Computed values

In3PSb2 (010) surface (Imm2), film 20.1 angstroms in thickness by DFT-r2SCAN → electron affinity χ 4.2 eV
BiSbSe3 (R3m), 2D sheet, 3 ML by DFT (LDA) → ionization potential (IP) 5.4 eV
Be4La2YScO10 (P1) by DFT-PBE (remark: doubtful) → CBM effective mass 2.96 m0
CsAuO (Cmcm) by DFT-PBEsol → V/N 30 Å^3/atom; vs experiment: CsAuO (I4/mmm): volume = 26.54 Å³/atom (diffraction)
In2CTe (11-20) surface (R3m), film 3.9 angstroms in thickness by WC (remark: doubtful: it includes the strain energy of another functional's geometry) → specific surface energy 0.5 J/m2
Sr4ZrSn3O12 (P4/m) by SevenNet-0+D3(BJ) (machine-learned potential) → maximum zone-centre vibrational frequency of the computational cell 768.5 cm⁻¹
WN (P6_3/mmc) by DFT-PBE → mean density of states in a window of roughly ±0.4 eV centred on EF 0.341 states/eV per atom
BaSrNb2O6 (Cmmm), neutral H interstitial, 30-atom cell, from the pure elements by DFT-PBE (remark: doubtful: it includes the strain energy of another functional's geometry) → formation enthalpy 1.5 eV
HfGe2Si3N8 (Pm) by DFT-PBE (remark: doubtful: it includes the strain energy of another functional's geometry) → Ge3Si3N8–Hf3Si3N8 mixing energy (Pm endmembers as reference) 44.11 meV/atom
Sn3Si (P3m1) by DFT-PBEsol → V/N 31 Å^3/atom
TaIrSi (Pnma), Pt substituting for Ir, 1 in 8 by DFT-PBEsol → length of lattice vector a 6.377 Å, unit-cell parameter b 3.774 Å, length of lattice vector c 7.281 Å, average bond length at the dopant site (4 nearest neighbors) 2.437 Å, per-atom volume change ΔV/V0 0.243 %
SnSi2Ge3 (P3m1), neutral Ge on the Si site (site 2 of 2), 24-atom cell, μi = μi(pure element) by DFT-PBEsol (remark: doubtful: it includes the strain energy of another functional's geometry) → formation enthalpy -0.2 eV
CdHgTe2 (11-20) surface (P3m1), film 6.9 angstroms in thickness by DFT-PBEsol → ionization potential (IP) 5.3 eV
TaNbO5 (100) surface (Pmn2_1), film 5.8 angstroms in thickness by PET-OMAD-S (machine-learned potential) → specific surface energy 0.7 J/m2
InAlB2P4 (R3m), neutral P vacancy defect (next to 1 Al and 3 B), supercell size: 32 atoms by PW91 → mean density of states in a window of roughly ±0.4 eV centred on EF 0.133 states/eV per atom
NaTiWO4 (P3m1), 2D sheet, 2 ML by optB86b-vdW (remark: doubtful) → E_vac − EF 6.8 eV
Li3Al2 (0001) surface (R-3m), film 14.0 angstroms in thickness by rev-vdW-DF2 → mean density of states in a window of roughly ±0.2 eV centred on EF 0.438 states/eV per atom
HfSTe (P3m1), sheet, 1 layer by DFT (LDA) (remark: doubtful) → E_vac − EF 4.9 eV
corundum-type V2O3 (0001) surface (R-3c), film 9.6 angstroms in thickness by WC → magnetization M 0.6 Bohr magnetons per atom
ThGe2 (Cmmm), (100) surface, 8.0 Å film by DFT-r2SCAN → specific surface energy 1.1 J/m2
B2CSe (R3m), 2D sheet, 3 ML by DFT-PBE (remark: doubtful: the gap is so narrow that the bands may be inverted) → directional harmonic mean hole mass ⟨1/mh*⟩⁻¹ 0.252 m0
Ta2NbMo4 (Fmm2) by RPBE → mean density of states in a window of roughly ±0.4 eV centred on EF 0.667 states/eV per atom
GaAlNAs (P3m1), (11-20) surface, 5.4 Å film by DFT-PBE → specific surface energy 0.4 J/m2
Hf4N3 (I4/mmm), P incorporated on the N sublattice (site 1 of 2), doped with 16.7% phosphorus by DFT-PBEsol → length of lattice vector a 4.602 Å, length of lattice vector c 9.227 Å, average bond length at the dopant site (6 nearest neighbors) 2.435 Å, per-atom volume change ΔV/V0 7.936 %